| Crystal | Symmetry | System | experiment | Method | Remark | Result |
|---|---|---|---|---|---|---|
| tetragonal CaAl₂HfO₆ | P4/mmm | at a pressure of 6 GPa | - | PET-OMAD-S (machine-learned potential) | without LO-TO splitting | top zone-centre optical mode 874 cm⁻¹ |
| Ge3Bi2Te6 | R3m | +0.5% biaxial strain in the (0001) plane | unstrained Ge3Bi2Te6 (R3m): density = 7.15 g/cm³ (directly measured density); unstrained Ge3Bi2Te6 (R3m): a = 4.273 Å (powder X-ray diffraction) | r2SCAN+rVV10 | - | lattice constant a 4.265 Å; c-axis lattice parameter 64.32 Å; crystal density 6.890 g/cm³; nearest-neighbor distance averaged over all atoms 2.944 Å; shortest bond length from Te to its first coordination sphere 2.820 Å; longest Te–X distance (X = first-shell neighbor) 3.284 Å |
| wurtzite AlP | P6₃mc | -2% [1-100] uniaxial strain | - | DFT (PBEsol) | - | E(ε) − E(0) 3.133 meV/atom; axial stress under uniaxial loading (tensile positive) -2.428 GPa |
| rhombohedral LaAlO₃ | - | - | volume = 11.05 Å³/atom (diffraction) | PBE+D3(BJ) | - | cell volume per atom 11.0 A^3/atom |
| 2H-SiC | P63mc | started as wurtzite | band gap = 3.2 eV (2H) | r2SCAN meta-GGA | - | calculated energy gap 2.68 eV |
| cubic BaWO₃ | Pm-3m | - | - | PET-OMat-S (machine-learned potential) | - | K_0 146 GPa |
| zinc-blende BP | F-43m | +0.75% biaxial strain in the (001) plane | - | PET-OMat-S (machine-learned potential) | - | E(ε) − E(0) 1.358 meV/atom; direction-averaged in-plane stress σ_ip (positive for tension) 2.517 GPa |
| monoclinic AlB₃N₃P | Cm | +3% isotropic strain within the (001) plane | - | DFT (PBEsol) | - | lattice constant a 12.58 Å; cell parameter along the b axis 2.871 Å; c-axis lattice parameter 4.851 Å; crystal density 2.657 g/cm³; nearest-neighbor distance averaged over all atoms 1.585 Å; shortest bond length from N to its first coordination sphere 1.396 Å |